Task: estimate the DFT-PBEsol result for ordered SnSi1.5Ge0.5C2 in R3m (under an applied pressure of 4.5 GPa).
Answer: calculated energy band gap 0.00 eV

Q: What does DFT-HSE06 give for La7In in Fm-3m (+4.5% uniaxial strain along [110])?
A: The calculated energy band gap is 0.00 eV.

Q: What does HISS give for L12 PtPd3 in Pm-3m?
A: The calculated energy band gap is 0.00 eV.

Task: estimate the RS-DDH result for HfZr2C3 in P3m1 (-0.8% biaxial strain in the (0001) plane).
Answer: calculated energy band gap 0.72 eV

Task: estimate the AM05 result for GaAl2BN4 in I-42m (under an applied pressure of 6 GPa).
Answer: calculated energy band gap 3.04 eV

Task: estimate the DFT-PBEsol result for ordered Sn0.25Si0.75 in R3m.
Answer: calculated energy band gap 0.00 eV

Q: What does DFT-PBEsol give for ScHfSnN in P63mc?
A: The calculated energy band gap is 0.00 eV.

Q: What does PBE0 give for LiHg2BSe4 in I-4 (+3% equibiaxial strain in (001))?
A: The calculated energy band gap is 1.97 eV.

Task: estimate the DFT-HSE06 result for K2AgSbO4 in I-4.
Answer: calculated energy band gap 2.51 eV

Task: estimate the DFT-r2SCAN result for Na2CuAsTe4 in I-42m.
Answer: calculated energy band gap 0.00 eV

Q: What does DFT-HSE06 give for CaMg3 in P63/mmc?
A: The calculated energy band gap is 0.00 eV.

Q: What does DFT-HSE06 give for CdGa4Sb4Te in R3m (on the lattice of CdGa4Sb4Se)?
A: The calculated energy band gap is 0.88 eV.
Measurements on unstrained CdGa4Sb4Te (alloy, F-43m) find a band gap of 0.8 eV (300 K, handbook value).